Computed values

Q: What does vdW-DF-cx give for ScInAl2N4 in C2/m, #12 (remark: doubtful: it includes the strain energy of another functional's geometry)?
A: The energy of formation is -1.3 eV per atom.

Task: estimate the GGA-PBEsol result for CuAg4In3 in P-6m2, #187.
Answer: energy of formation 0.1 eV per atom

Task: estimate the RPA@r2SCAN result for half-Heusler MgCuSb in F-43m.
Answer: energy of formation -0.4 eV per atom

Task: estimate the BEEF-vdW result for V3Al in Pm-3n.
Answer: density of states within about 0.2 eV of the Fermi level 1.812 states/eV per atom, spin polarisation near the Fermi level 1.24 % and largest spin moment on one atom 0.235 μB

Task: estimate the BEEF-vdW result for Ti6CoCuRh4 in I4/mmm, #139.
Answer: volume 15 Å³ per atom

Q: What does r²SCAN give for KRhSSe in R3m, #160?
A: The density is 4.856 g/cm³, the mean distance to the nearest neighbour is 2.635 Å, the lattice constant a is 3.748 Å, the lattice constant c is 21.33 Å and the mean distance from the K site to its 7 nearest neighbours is 3.232 Å.

Task: estimate the GGA-PBEsol result for IrCo2AlGa2 in I4mm, #107.
Answer: net moment 0.1 μB per atom

In experiments on unstrained FeGe (cubic B20, P213), the saturation moment per atom is 0.5 μB.
Task: estimate the WC result for hexagonal iron germanide in P6/mmm, #191 (uniaxial [1-100] strain of -1.2%).
Answer: net moment 0.7 μB per atom